According to PET-OMat-S (machine-learned potential), perovskite-type rubidium niobate (space group Amm2, orthorhombic) (ε_[001] = -2.4%, uniaxial) has a volume of 14.4 Å³/atom. In the lab, unstrained RbNbO3 (Amm2) shows a volume of 13.63 Å³/atom (300 K, diffraction).

According to SevenNet-0 (machine-learned potential), orthorhombic hafnium titanium oxide Hf₃TiO₈ (space group Pmm2, orthorhombic) has a volume of 12.2 Å³/atom.

According to PBE+U, tetragonal Ag₂VGeO₅ (space group P4/nmm, tetragonal) has a volume of 13.9 Å³/atom.

At the MACE-MPA-0 (machine-learned potential) level, cubic copper indium iridium oxide CuInIr₄O₈ (space group F-43m, cubic) (ε_[110] = +1.2%, uniaxial) shows a volume of 12.4 Å³/atom.